Simulation summary

DD-RSH-CAM gives ordered K2SiAs1.5P0.5 (Cm, monoclinic) a calculated electronic band gap of 2.04 eV.
optB88-vdW gives Y2Rh2Zn (Immm) a calculated electronic band gap of 0.00 eV.
DFT-r2SCAN predicts that TaPtSe2Te2 (Pm) has a calculated electronic band gap of 0.00 eV.
HSE12s predicts that the ordered Ba0.5Ca0.5Ni2Ge (11-20) surface (P-6m2, hexagonal) (6.1 Å thin film) has a calculated electronic band gap of 0.00 eV.
DFT-HSE06 predicts that Rh5PtNi2 (Cm, monoclinic) has a calculated electronic band gap of 0.00 eV.
DFT-PBEsol gives a (11-20) slab of BaGeAs (approximately 9 Å thick, with Sb on the outermost As sites) a calculated electronic band gap of 0.00 eV.
vdW-DF3-opt2 predicts that the HfCu2 (11-20) surface (P6/mmm, hexagonal) (8.4 Å thin film) has a calculated electronic band gap of 0.00 eV.
optB88-vdW gives the PdTl2Cl6 (111) surface (Fm-3m, cubic) (11.2 Å thin film) a calculated electronic band gap of 1.02 eV.
DFT-HSE06 predicts that the (110) surface of LaYPdCu (F-43m) (5.0 Å film) has a calculated electronic band gap of 0.00 eV.
r2SCAN+D3(BJ)-ATM predicts that the Cu2ZnI4 (101) surface (I-42m, tetragonal) (5.3 Å thin film) has a calculated electronic band gap of 2.87 eV. In experiments on Cu2ZnI4 (I-42m), the band gap is 3.1 eV (film, optical absorption).
DFT-HSE06 gives the ordered Sr0.5Ca0.5Te2 (100) surface (P4/nbm, tetragonal) (10.3 Å thin film) a calculated electronic band gap of 1.68 eV.
DFT-r2SCAN predicts that the La2Al2Se (10-11) surface (R-3m, rhombohedral) (14.9 Å thin film) has a calculated electronic band gap of 0.00 eV.